Computed values

Q: What does HSE06 give for Si2CGe (P3m1, No. 156)?
A: The computed band gap Eg is 0.00 eV.

Q: What does DD-RSH-CAM give for In3GaAlP5 (indium gallium aluminum phosphide) (Cm, No. 8) (at a pressure of 2 GPa)?
A: The computed smallest direct gap is 2.158 eV.

Task: estimate the LAK result for Cs2Mg2Si2O7 (P-31m) (remark: doubtful).
Answer: directional harmonic mean hole mass ⟨1/mh*⟩⁻¹ 1.191 m_e

Q: What does MACE-MPA-0 (machine-learned potential) give for MnNi4 (Immm) (remark: without LO-TO splitting)?
A: The top zone-centre optical mode is 231 1/cm.

Q: What does PET-OMat-S (machine-learned potential) give for delta-AuSn (P6_3/mmc, No. 194)?
A: The volume is 23.9 A^3/atom.
Measurements on it find a volume of 22.35 Å³/atom (diffraction).

Task: estimate the SCAN result for Na4GaI5 (I4/m) (remark: doubtful: it includes the strain energy of another functional's geometry).
Answer: E_form -1.34 eV/atom

Q: What does r2SCAN give for CsCl-type ScCo?
A: The total magnetic moment per atom is 0.12 μB/atom.

Task: estimate the LDA result for InAlS2 (indium aluminum sulfide) (C2/c, No. 15).
Answer: E_form -0.92 eV/atom